Computed values

Task: estimate the PBE result for alpha-NaOH (Cmcm) (remark: doubtful).
Answer: unit-cell parameter b 11.47 angstrom
When NaOH (Cmcm) is measured, b = 11.378 Å (294 K, X-ray diffraction, on the paper's own axes).

Q: What does PBEsol give for Ag3CuCo2Sn2 (Amm2) (-1.5% uniaxial strain along [100])?
A: The volume per atom is 15.5 Å³/atom.

Q: What does SevenNet-0 (machine-learned potential) give for TiW (Pm-3m) (+1.2% uniaxial strain along [111])?
A: The lowest ω_opt(Γ) (< 0 if imaginary) is 157.4 cm^-1.

Q: What does PBEsol give for W₃ZrSi₄ (Pmm2, No. 25) (+1% [010] uniaxial strain)?
A: The cell length a is 3.079 angstrom, the unit-cell parameter b is 7.736 angstrom, the c-axis length is 5.147 angstrom, the D_calc is 10.23 g/cm3, the mean nearest-neighbour (NN) spacing is 2.554 angstrom and the shortest center-to-vertex distance in the W coordination polyhedron is 2.493 angstrom.

Task: estimate the r²SCAN result for InCuAg₂ (P3m1, No. 156) (external pressure of 6 GPa).
Answer: mean density of states in a window of roughly ±0.4 eV centred on EF 0.279 states/eV per atom

Q: What does PBEsol give for stannite copper cadmium tin selenide (external pressure of 1 GPa)?
A: The volume per atom is 23.7 Å³/atom.
Measurements on Cu2CdSnSe4 (I-42m) at ambient pressure find a volume of 24.26 Å³/atom (diffraction).

Task: estimate the CHGNet 0.3.0 (machine-learned potential) result for OsSbSe (P2₁/c, No. 14) (+2.4% (001) biaxial strain).
Answer: volume per atom 20.7 Å³/atom

Task: estimate the PBE+D3(BJ) result for AgO₄I (I4̄2m, No. 121) (+2% (001) biaxial strain).
Answer: calculated energy gap 0.19 eV
As measured, unstrained AgO4I (I41/a) has a band gap of 1.69 eV (direct).

Task: estimate the HSEsol result for VLi₃S₄ (P4̄3m, No. 215).
Answer: calculated energy gap 2.96 eV

Task: estimate the PBE+D3(BJ) result for Bi₃Te₂Se (P3m1, No. 156) (-1.6% (0001) biaxial strain).
Answer: volume per atom 31.6 Å³/atom

Task: estimate the SevenNet-l3i5 (machine-learned potential) result for Sn₂Cu₃Rh₃ (R3̄m, No. 166).
Answer: volume per atom 15.2 Å³/atom

Q: What does HSEsol give for a freestanding sheet of In₂BiSbTe₆?
A: The calculated smallest direct gap is 0.418 eV.

Task: estimate the r2SCAN+D4 result for In₅Ag₃ (Amm2, No. 38) (remark: doubtful: it includes the strain energy of another functional's geometry).
Answer: ΔEf 0.02 eV/atom

Q: What does PBEsol give for NbWO4 (Cmmm) (+0.8% uniaxial strain along [010])?
A: The cell length a is 6.984 angstrom, the unit-cell parameter b is 7.099 angstrom, the c-axis length is 2.756 angstrom, the D_calc is 8.282 g/cm3, the mean nearest-neighbour (NN) spacing is 1.999 angstrom and the shortest center-to-vertex distance in the Nb coordination polyhedron is 2.041 angstrom.

Task: estimate the PBE result for NiPt₂Fe (P4/mmm, No. 123).
Answer: volume per atom 13.7 Å³/atom

Q: What does SCAN give for cubic indium phosphide (F4̄3m, No. 216) (-1% (001) biaxial strain)?
A: The effective mass of electrons is 0.06 m0.
As measured, unstrained InP (zincblende, F-43m) has an electron mass of 0.077 m_e (300 K).

Task: estimate the r²SCAN result for SnMg (R3̄m, No. 166).
Answer: volume per atom 23.9 Å³/atom

Task: estimate the PBEsol result for SiC (P-6m2).
Answer: mean density of states in a window of roughly ±0.2 eV centred on EF 0.284 states/eV per atom, avg. Fermi velocity vF 10.87 10⁵ m/s and relative total energy (P3m1 phase taken as zero) 1231 meV/atom

Task: estimate the PBEsol result for Co₃Pd₃Si₂ (Pmmm, No. 47).
Answer: volume per atom 12.2 Å³/atom

Task: estimate the LDA result for Zn₃Hg₃TeS₂Se₃ (P31m, No. 157).
Answer: ΔEf -0.40 eV/atom

Task: estimate the r²SCAN result for ordered PbS₀.₅Se₀.₅ (R3̄m, No. 166) (relaxed from the Cm phase).
Answer: D_calc 7.780 g/cm3, mean nearest-neighbour (NN) spacing 3.020 angstrom, cell length a 4.297 angstrom, c-axis length 21.04 angstrom and closest interatomic contact involving lead 3.001 angstrom

Q: What does PBEsol give for potassium tungstate (C2/m, No. 12) (+0.8% (001) biaxial strain)?
A: The direction-averaged hole mass mh (harmonic mean) is 3.143 m0, the strain energy per atom is 0.442 meV/atom and the average in-plane stress (tensile positive) is 0.478 GPa.

Task: estimate the LDA result for Al₄Ni₃Co (Im3̄m, No. 229) (+1% (001) biaxial strain).
Answer: mean density of states in a window of roughly ±0.2 eV centred on EF 0.581 states/eV per atom, spin polarization P close to the Fermi level -18.67 % and largest atomic spin magnetic moment 0.530 Bohr magnetons

Task: estimate the PBE result for La2NiSnO6 (P21/c) (+1% biaxial strain in the (001) plane).
Answer: first-shell O bond distance (max.) 2.152 angstrom and lattice strain perpendicular to the (001) planes -0.969 %